First-principles data

1. trigonal Ti2TaW3 [P3m1]: EAM (force field) volume 16.9 Å³/atom
2. orthorhombic PbSiGeC [I212121]: PET-OMat-S (machine-learned potential) volume 19.7 Å³/atom
3. monoclinic TiWNi4 [C2/m]: DFT (PBEsol) volume 11.9 Å³/atom
4. orthorhombic Al2Ga2SbAs3 [Cmm2]: PET-OMat-S (machine-learned potential) volume 25.2 Å³/atom
5. wurtzite ZnO: PET-OMat-S (machine-learned potential) volume 12.4 Å³/atom; vs experiment: volume 11.80 Å³/atom (diffraction)
6. cubic Ba2AgSb [Fm-3m]: SevenNet-0 (machine-learned potential) volume 36.9 Å³/atom
7. trigonal HfTi2N3 [P-3m1]: MACE-MPA-0 (machine-learned potential) volume 10.3 Å³/atom
8. orthorhombic Mg2Zn2SnSiO8 [Imm2]: rigid-ion Morse (force field) volume 10.6 Å³/atom